DFT results

formula, space group, system, functional, remark, cell volume per atom [A^3/atom], measured
tetragonal Nb2S5, I4/mmm, -, PBE, -, 35, -
trigonal MgHgO2, P3m1, -, PBEsol, -, 14, -
rhombohedral GaAl4As4Sb, R3m, "biaxial ε∥ = -0.8%, (0001) plane", GFN1-xTB (tight binding), -, 23, -
trigonal CdZn3S4, P3m1, -, Stillinger-Weber (force field), -, 21, -
orthorhombic Ru2MoSi6, Immm, -, PBE, -, 13, -
Ni2ZnCu, Fm-3m, -, revPBE, -, 12, -
hexagonal CuCd4As3, P-6m2, -, SCAN, -, 22, -
orthorhombic Co2Ni5, Immm, uniaxial strain ∥ [100]: +1%, PET-OMat-S (machine-learned potential), -, 11, -
orthorhombic TaMoO4, Cmmm, -, PBE, -, 12, -
cubic Cs4I3Br, Im-3m, at p = 3 GPa, PW91, -, 41, -
Pt2Mo-type MoNi2, Immm, -1% biaxial strain in the (001) plane, PBE, -, 12, -
orthorhombic In2O3, Fdd2, -, PET-MAD-S 1.6+D3(BJ) (machine-learned potential), -, 12, In2O3 (R-3c): volume = 12.61 Å³/atom (diffraction)
K2PdPbO4, I-4m2, -, SevenNet-0 (machine-learned potential), -, 16, -
6H-SiC, P63mc, started as P63mc (form 2), rev-vdW-DF2, -, 10, "volume = 10.36 Å³/atom (6-layer polytype, diffraction)"
In4N2PSb, Cm, +1% biaxial strain in the (001) plane, r2SCAN, -, 22, -
cubic Mn7Co, Im-3m, -, PBE, doubtful, 12, -
orthorhombic In3AsSb2, Imm2, "biaxial ε∥ = +0.75%, (001) plane", PET-OMAD-S (machine-learned potential), -, 33, -
cubic BaSnO3, -, "biaxial ε∥ = -1.5%, (111) plane", r2SCAN, -, 14, unstrained BaSnO3 (Pm-3m): volume = 13.87 Å³/atom (diffraction)
BaZr3, Fm-3m, -, PBEsol, -, 25, -
orthorhombic MnFe3, Cmmm, -, MEAM (force field), -, 12, -
hcp Mg, P63/mmc, "biaxial ε∥ = +2%, (0001) plane", PW91, -, 24, unstrained Mg (P63/mmc): volume = 23.24 Å³/atom (diffraction)
trigonal Co2PdNi3, P3m1, "biaxial ε∥ = -4.5%, (0001) plane", PET-OMat-S (machine-learned potential), -, 11, -
rhombohedral SnGe3C4, R-3m, -, PET-OMAD-S (machine-learned potential), -, 13, -
Co3Ag3In2Bi2, Pmm2, -, PBEsol, -, 19, -
Ga2CCl2, P-3m1, -, LDA, -, 15, -
FeCoNi, Imm2, -, PBEsol, -, 11, -
natisite-type Li2TiSiO5, -, "biaxial ε∥ = +1.5%, (001) plane", PBEsol, -, 10, -
rhombohedral SnSi4, R3m, "biaxial ε∥ = +2.4%, (0001) plane", r2SCAN+SOC, -, 24, -
orthorhombic KYZr2O6, Amm2, -, PBE, -, 14, -
InAlSb2, I-42d, +1% biaxial strain in the (001) plane, PBE+D4, -, 32, -
Ge3SiO8, C2/m, -, rigid-ion Morse (force field), -, 9, -
cubic MoSTe, F-43m, -, PBE, -, 23, -